Calculated properties

According to HSE06 hybrid DFT, tetragonal Zn₂HfO₄ (P4₁22, tetragonal) has a calculated smallest direct band-gap energy Eg,dir of 4.64 eV. At the HSE06 hybrid DFT level, wurtzite gallium mononitride shows a calculated smallest direct band-gap energy Eg,dir of 3.20 eV and a calculated SOC-corrected band gap of 3.19 eV. In the lab, GaN (P63mc) shows a band gap of 3.4 eV (2H) and a band gap of 3.44 eV (2H, direct). At the HSE06 hybrid DFT level, trigonal barium zinc niobium oxide (Ba₃ZnNb₂O₉) (P3̄m1, trigonal) shows a calculated smallest direct band-gap energy Eg,dir of 4.57 eV and a calculated SOC-corrected band gap of 4.33 eV. At the HSE06+D3 level, triclinic PbZnC₈O₈N₁₂H₂₀Cl₄ (P1̄, triclinic) shows a calculated smallest direct band-gap energy Eg,dir of 5.29 eV, a calculated SOC-corrected band gap of 4.85 eV, a ρ of 2.35 g/cm3 and an energy relative to competing phases of 31 meV atom⁻¹. According to r2SCAN meta-GGA, monoclinic Hg₂ZnTe₃ (Cc, monoclinic) has a calculated smallest direct band-gap energy Eg,dir of 0.17 eV. At the HSE06 hybrid DFT level, tetragonal Cd₂SnGeP₄ (I4̄, tetragonal) shows a calculated smallest direct band-gap energy Eg,dir of 1.41 eV and a calculated SOC-corrected band gap of 1.40 eV. At the HSE06 hybrid DFT level, erbium stannate pyrochlore (remark: 4f levels left out) shows a calculated smallest direct band-gap energy Eg,dir of 4.55 eV and a calculated SOC-corrected band gap of 4.53 eV. At the HSE06 hybrid DFT level, monoclinic GdY₃Fe₄O₁₂ (Pm, monoclinic) shows a calculated smallest direct band-gap energy Eg,dir of 3.64 eV, a ρ of 6.18 g/cm3 and an energy relative to competing phases of 9 meV atom⁻¹. At the HSE06 hybrid DFT level, tetragonal Hg₂GeTe₄ (I4̄2m, tetragonal) shows a calculated smallest direct band-gap energy Eg,dir of 1.15 eV and a calculated SOC-corrected band gap of 0.83 eV. Measurements on Hg2GeTe4 (I-4) find a band gap of 0.4 eV (polycrystal, Goldsmid-Sharp estimate from the measured Seebeck maximum). At the HSE06 hybrid DFT level, rhombohedral Rb₄MgCl₆ (R3̄c, rhombohedral) shows a calculated smallest direct band-gap energy Eg,dir of 6.26 eV. At the HSE06 hybrid DFT level, monoclinic Cs₂SiS₃ (C2/m, monoclinic) shows a calculated smallest direct band-gap energy Eg,dir of 4.08 eV and a calculated SOC-corrected band gap of 4.04 eV. At the HSE06 hybrid DFT level, Mg2Sn2Sb3P (C2) shows a calculated smallest direct band-gap energy Eg,dir of 1.10 eV and a calculated SOC-corrected band gap of 0.97 eV. According to HSE06 hybrid DFT, Cu2ZnSiS4 (Pmn21) has a calculated smallest direct band-gap energy Eg,dir of 2.72 eV. In experiments on Cu2ZnSiS4 (Pmn21), the smallest direct gap is 3.32 eV (wurtz-stannite, 300 K). At the HSE06 hybrid DFT level, orthorhombic SrAlSiN₃ (Pmc2₁, orthorhombic) shows a calculated smallest direct band-gap energy Eg,dir of 4.56 eV. At the HSE06 hybrid DFT level, yttrium zirconate pyrochlore shows a calculated smallest direct band-gap energy Eg,dir of 4.43 eV. According to HSE06 hybrid DFT, BiMn2O5 (Pbam) has a calculated smallest direct band-gap energy Eg,dir of 2.83 eV. Experiment gives it a band gap of 1.2 eV (approximate value). According to HSE06 hybrid DFT, vacancy-ordered double perovskite cesium hexabromohafnate has a calculated smallest direct band-gap energy Eg,dir of 4.47 eV and a calculated SOC-corrected band gap of 4.31 eV. At the HSE06 hybrid DFT level, orthorhombic RbDy₂Ag₃Te₅ (Cmcm, orthorhombic) (remark: 4f levels left out) shows a calculated smallest direct band-gap energy Eg,dir of 1.77 eV and a calculated SOC-corrected band gap of 1.47 eV. At the HSE06 hybrid DFT level, SrPbO2 (P21/m) shows a calculated smallest direct band-gap energy Eg,dir of 3.32 eV and a calculated SOC-corrected band gap of 3.16 eV. According to HSE06 hybrid DFT, monoclinic Hf₆OsMo₁₁O₄₈ (Cm, monoclinic) has a calculated smallest direct band-gap energy Eg,dir of 2.65 eV. At the HSE06+D3 level, monoclinic GaAl₂N₃ (Cm, monoclinic) shows a calculated smallest direct band-gap energy Eg,dir of 4.91 eV, a calculated SOC-corrected band gap of 4.90 eV, a ρ of 4.38 g/cm3 and an energy relative to competing phases of 7 meV atom⁻¹. As measured, GaAl2N3 (alloy, P63mc) has a band gap of 4.87 eV (film, optical transmittance and reflectance). According to HSE06 hybrid DFT, tetragonal NbBO₄ (I4₁/amd, tetragonal) has a calculated smallest direct band-gap energy Eg,dir of 4.31 eV. At the HSE06+D3 level, zinc-blende cadmium(II) telluride (F4̄3m, cubic) shows a calculated smallest direct band-gap energy Eg,dir of 1.69 eV and a ρ of 5.96 g/cm3. Measurements on it find a band gap of 1.45 eV (bulk) and a density of 5.85 g/cm³ (cubic). At the HSE06 hybrid DFT level, LiSn2P3O10 (P21/c) shows a calculated smallest direct band-gap energy Eg,dir of 5.16 eV, a calculated SOC-corrected band gap of 5.13 eV, a ρ of 3.21 g/cm3 and an energy relative to competing phases of 18 meV atom⁻¹. According to HSE06 hybrid DFT, tetragonal ReAlGe (I4mm, tetragonal) has a calculated smallest direct band-gap energy Eg,dir of 1.12 eV and a calculated SOC-corrected band gap of 0.43 eV. According to HSE06 hybrid DFT, monoclinic CuBeGaSe₃ (Cc, monoclinic) has a calculated smallest direct band-gap energy Eg,dir of 2.10 eV and a calculated SOC-corrected band gap of 2.05 eV. According to HSE06 hybrid DFT, GeTe (Pnma) has a calculated smallest direct band-gap energy Eg,dir of 0.82 eV. At the HSE06 hybrid DFT level, orthorhombic KGe₃As₃ (Pbam, orthorhombic) shows a calculated smallest direct band-gap energy Eg,dir of 1.77 eV. According to HSE06+D3, silver indium ditelluride chalcopyrite has a calculated smallest direct band-gap energy Eg,dir of 1.12 eV, a calculated SOC-corrected band gap of 0.88 eV, a ρ of 6.14 g/cm3 and an energy relative to competing phases of -11 meV atom⁻¹. Experimentally, it has a smallest direct gap of 1.12 eV (300 K, absorption), a band gap of 1.04 eV and a density of 6.12 g/cm³ (chalcopyrite, X-ray). According to HSE06 hybrid DFT, Sm(IO3)3 (P21/c) (remark: 4f levels left out) has a calculated smallest direct band-gap energy Eg,dir of 5.04 eV. According to HSE06 hybrid DFT, rhombohedral La₃ScO₆ (R3̄, rhombohedral) has a calculated smallest direct band-gap energy Eg,dir of 5.63 eV, a calculated SOC-corrected band gap of 5.62 eV, a ρ of 5.64 g/cm3 and an energy relative to competing phases of 32 meV atom⁻¹. At the HSE06 hybrid DFT level, NaBi3O4Br2 (Cmcm) shows a calculated smallest direct band-gap energy Eg,dir of 3.48 eV and a calculated SOC-corrected band gap of 3.03 eV.